r2SCAN meta-GGA predicts that tetragonal GeSi2C2Sn in I-4m2, #119 has a volume of 15.4 Å³/atom.

r2SCAN meta-GGA gives Ta3B2 in P4/mbm (-3% biaxial strain in the (110) plane) a computed band gap of 0.00 eV.

MACE-MPA-0 (machine-learned potential) predicts that HfAuAg in I4mm has a volume of 18.6 Å³/atom.

DFT (PBEsol) predicts that orthorhombic intermetallic IrPdNi5 in Imm2, #44 has a density of 12.04 g/cm³, a mean distance to the nearest neighbour of 2.436 Å, a lattice constant a of 2.576 Å, a lattice constant b of 3.527 Å, a lattice constant c of 17.98 Å and a mean distance from the Ir site to its 12 nearest neighbours of 2.611 Å.

DFT (PBEsol) gives Cs6TaNbSe8 in P-43m (on the lattice of Cs6TaNbPo8) a computed smallest direct gap of 2.063 eV.

DFT (PBEsol) predicts that hexagonal intermetallic CaCuBi in P63/mmc, #194 has a formation energy of -0.49 eV/atom.

OFR2 predicts that Si5Sn in Cmmm has a density of states within about 0.2 eV of the Fermi level of 0.472 states/eV per atom.

HSE06+D3(BJ) predicts that monoclinic As2Te5 in C2/m, #12 ((100) plane strained biaxially by +2%) has a density of states within about 0.2 eV of the Fermi level of 0.062 states/eV per atom.

r2SCAN meta-GGA predicts that WMn4Al in F-43m (remark: doubtful; without LO-TO splitting) has a highest zone-center phonon frequency of 421 cm-1.

PET-OMat-S+D3(BJ) (machine-learned potential) gives triclinic C8H9NSe in P-1, #2 ((001) plane strained biaxially by +0.75%) (remark: doubtful: the cell isn't fully relaxed) an energy relative to the unstrained cell of 0.054 meV/atom and a mean in-plane stress, positive in tension of 0.066 GPa.

PET-OMat-S (machine-learned potential) predicts that tetragonal intermetallic Au5Zn3 in P4/mmm, #123 (at a pressure of 10 GPa) has a volume of 15.5 Å³/atom.

evGW0@r2SCAN predicts that triclinic Au2AlGaSSe3 in P1, #1 (fixed Ag2AlGaSSe3 cell) has a computed smallest direct gap of 2.834 eV.

PET-OMat-S+D3(BJ) (machine-learned potential) gives orthorhombic C4H4I2ZnN2 in Imma, #74 (at a pressure of 6 GPa) (remark: doubtful) a volume of 12.0 Å³/atom.

r2SCAN meta-GGA predicts that Cs2InCrI6 in Fm-3m (remark: not the ground state) has a largest spin moment on one atom of 3.269 μB.

DFT (PBEsol) predicts that GeSiO4 in I41md (+3% biaxial strain in the (001) plane, other dimensions held) has a static dielectric constant of 21.7.

HSEsol predicts that Cr4SnS8 in F-43m (spins up-up-down-down) has a largest spin moment on one atom of 2.904 μB.

optPBE-vdW predicts that orthorhombic ordered CaAl1.5Ga2.5 in Amm2, #38 ((010) plane strained biaxially by +3%) (remark: doubtful) has an energy relative to the unstrained cell of 11.50 meV/atom.

DFT (PBEsol) predicts that tetragonal intermetallic AlMn in P4/mmm, #123 (remark: not the ground state) has a density of 5.474 g/cm³, a mean distance to the nearest neighbour of 2.538 Å, a lattice constant a of 2.788 Å, a lattice constant c of 3.196 Å and a mean distance from the Al site to its 12 nearest neighbours of 2.621 Å. Measurements on AlMn (P4/mmm) find a = 2.773, c = 3.608 Å (powder, synchrotron X-ray diffraction). Measurements on AlMn (τ (L1_0), P4/mmm) find a density of 5.2 g/cm³.

DFT (PBEsol) predicts that monoclinic lithium chromium hydride (Li3CrH6) in C2/m, #12 (remark: doubtful) has a hole mass (harmonic mean over directions) of 5.318 m_e.

HSE06 hybrid DFT predicts that tetragonal tungsten germanide (WGe2) in I4/mmm, #139 ((001) plane strained biaxially by +2.4%) has a density of states within about 0.2 eV of the Fermi level of 0.085 states/eV per atom, an energy relative to the unstrained cell of 22.94 meV/atom and a mean in-plane stress, positive in tension of 9.835 GPa.

DFT (PBEsol) gives rhombohedral ordered Mg0.8Zn0.2S in R3m, #160 (fixed Mg4ZnSe5 cell) a shear modulus (Hill average) of 21.22 GPa, a Young's modulus (Hill average) of 51.78 GPa, an elastic constant C11 of 62.85 GPa, an elastic constant C12 of 17.25 GPa and an elastic constant C13 of 11.80 GPa.

DFT (PBEsol) gives Hf3ZrO8 in Cm a mean electron effective mass of 0.87 m_e.

SevenNet-l3i5 (machine-learned potential) predicts that tetragonal intermetallic TaCo in P4/mmm, #123 (remark: doubtful: it relaxed to a cell whose proportions differ from the given one's by over 8%) has a formation energy of -0.14 eV/atom.

WC predicts that a nanosheet of molybdenum rhenium sulfide (MoReS4) has a computed band gap of 0.00 eV.